{"compound": "vanadium cobalt boride (VCoB3)", "space_group": "#63", "method": "r2SCAN", "volume per atom [Å^3/atom]": 8, "measured": "volume = 7.95 Å³/atom (diffraction)"}
{"compound": "LiSc2Os", "space_group": "Fm-3m", "method": "r2SCAN", "volume per atom [Å^3/atom]": 17}
{"compound": "α-Mg2V2O7", "space_group": "P21/c", "method": "r²SCAN+U", "volume per atom [Å^3/atom]": 12, "measured": "volume = 11.74 Å³/atom (diffraction)"}
{"compound": "strontium copper indium nitride (Sr8Cu3In4N5)", "space_group": "#71", "method": "r2SCAN", "volume per atom [Å^3/atom]": 22, "measured": "volume = 22.43 Å³/atom (diffraction)"}
{"compound": "BCa3O3P", "space_group": "#194", "method": "r2SCAN", "volume per atom [Å^3/atom]": 16}
{"compound": "CdHgSeTe", "space_group": "#160", "method": "HSE06+D3", "volume per atom [Å^3/atom]": 31}
{"compound": "magnesium telluride (MgTe)", "space_group": "#216", "method": "HSE06", "volume per atom [Å^3/atom]": 34, "measured": "MgTe (P63mc): volume = 33.00 Å³/atom (diffraction)"}
{"compound": "Ba5(BO3)3(CN)", "space_group": "C2221", "method": "r2SCAN", "volume per atom [Å^3/atom]": 16}
{"compound": "hafnium zinc nitride (Hf3ZnN)", "space_group": "#63", "method": "r2SCAN", "volume per atom [Å^3/atom]": 16}
{"compound": "O7Si2V2", "space_group": "#2", "method": "r²SCAN+U", "volume per atom [Å^3/atom]": 11}
{"compound": "triclinic O7Sr2V2", "method": "r2SCAN", "volume per atom [Å^3/atom]": 15, "measured": "O7Sr2V2 (P41): volume = 14.50 Å³/atom (diffraction)"}
{"compound": "hafnium titanium oxide (Hf2TiO6)", "space_group": "#60", "method": "r²SCAN+rVV10", "volume per atom [Å^3/atom]": 11}
{"compound": "terbium cobalt silicide (TbCoSi2)", "space_group": "#63", "method": "r2SCAN", "volume per atom [Å^3/atom]": 16, "measured": "volume = 16.27 Å³/atom (diffraction)"}
{"compound": "MgAuInSe3", "space_group": "P1", "method": "r²SCAN+rVV10", "volume per atom [Å^3/atom]": 27}
{"compound": "Sr-Au-Sn compound Sr2Au2Sn", "space_group": "#71", "method": "r²SCAN+rVV10", "volume per atom [Å^3/atom]": 27}
{"compound": "gadolinium gallium oxide (Gd3GaO6)", "space_group": "#148", "method": "r2SCAN", "volume per atom [Å^3/atom]": 14, "measured": "Gd3GaO6 (Cmc21): volume = 13.89 Å³/atom (diffraction)"}
{"compound": "copper mercury aluminum selenide (CuHg2AlSe4)", "space_group": "#82", "method": "r²SCANh", "volume per atom [Å^3/atom]": 25}
{"compound": "LaTeCl", "space_group": "P4/nmm", "method": "HSE06+D3", "volume per atom [Å^3/atom]": 27}
{"compound": "ScIn3N4", "space_group": "Cm", "method": "r2SCAN", "volume per atom [Å^3/atom]": 15}
{"compound": "Y2Co2NiB6", "space_group": "Cmmm", "method": "r2SCAN", "volume per atom [Å^3/atom]": 10}
{"compound": "barium silver fluoride (BaAg2F4)", "space_group": "#88", "method": "r2SCAN", "volume per atom [Å^3/atom]": 18}
{"compound": "VFe14Ge", "space_group": "Cmmm", "method": "r2SCAN", "volume per atom [Å^3/atom]": 12}
{"compound": "Na-Sr-Ag compound Na2Sr2Ag15", "space_group": "#166", "method": "r2SCAN", "volume per atom [Å^3/atom]": 21}
{"compound": "ordered ZrSe1.5S1.5", "space_group": "#6", "method": "r²SCAN+rVV10", "volume per atom [Å^3/atom]": 22}
{"compound": "α-AlCaF5", "space_group": "#15", "method": "r²SCAN+rVV10", "volume per atom [Å^3/atom]": 13, "measured": "volume = 13.09 Å³/atom (diffraction)"}
{"compound": "hafnium aluminum phosphide (Hf4AlP)", "space_group": "#97", "method": "r2SCAN", "volume per atom [Å^3/atom]": 19}
{"compound": "Ca-Au-In compound Ca11Au4In9", "space_group": "#65", "method": "r2SCAN", "volume per atom [Å^3/atom]": 26}
{"compound": "Cu2MgS3SiTe", "space_group": "#8", "method": "r2SCAN", "volume per atom [Å^3/atom]": 21}
{"compound": "potassium nickel oxide (K3Ni2O4)", "space_group": "#63", "method": "r²SCAN+U", "volume per atom [Å^3/atom]": 16, "measured": "volume = 16.02 Å³/atom (diffraction)"}
{"compound": "MnFeCoAl", "space_group": "F-43m", "method": "r2SCAN", "volume per atom [Å^3/atom]": 12}
{"compound": "rubidium aluminum oxide (RbAlO2)", "space_group": "#227", "method": "r2SCAN", "volume per atom [Å^3/atom]": 16, "measured": "volume = 15.47 Å³/atom (diffraction)"}
{"compound": "KNb6Se8", "space_group": "P-3", "method": "r²SCAN+rVV10", "volume per atom [Å^3/atom]": 21}